{"compound": "Ni2CuAl5", "space_group": "Pm", "method": "DFT-PBEsol", "lowest zone-center optical phonon frequency (negative if imaginary) [1/cm]": 84.81, "λ_e-ph": 0.363, "electronic mean free path ℓ at 300 K [nm]": 9.263}
{"compound": "V₄Se₃S₅", "space_group": "Cm", "method": "rVV10", "compression modulus [GPa]": 41}
{"compound": "La₄Zn₄As₃P", "space_group": "Imm2", "method": "DFT-HSE06", "density of states within about 0.4 eV of the Fermi energy [states/eV per atom]": 0.270, "energy of mixing ΔE_mix (reference states: LaZnAs and LaZnP, both in space group P63/mmc) [meV atom⁻¹]": 3.558}
{"compound": "Ta₃NbCo₄Si₄", "space_group": "P-43m", "method": "M06-SX", "theoretical E_g [eV]": 1.94}
{"compound": "BaCaRh₂Ge₂", "space_group": "P4mm", "method": "PET-OMat-S (machine-learned potential)", "elastic stiffness coefficient c44 [GPa]": 24.62, "ν (Hill average)": 0.223, "longitudinal acoustic velocity (polycrystalline average) [km/s]": 3.759, "polycrystalline transverse sound velocity [km/s]": 2.243, "Debye temperature from elastic constants [K]": 254.3}
{"compound": "Sn₂ZrS₃Te₃", "space_group": "P3m1", "method": "rVV10", "remark": "without LO-TO splitting", "highest phonon wavenumber at q = 0 (without LO–TO splitting) [1/cm]": 289}
{"compound": "SrPbFeNbO6", "space_group": "F-43m", "method": "DFT-HSE06", "remark": "not the ground state", "mean nearest-neighbour (NN) distance of lead for a coordination number of 12 [Å]": 2.814}
{"compound": "Ti2Sn", "space_group": "P63/mmc", "system": "at 4 GPa", "method": "DFT-HSE06", "volume per atom [Å³/atom]": 17.4, "measured": "Ti2Sn (P63/mmc) at ambient pressure: volume = 17.81 Å³/atom (diffraction)"}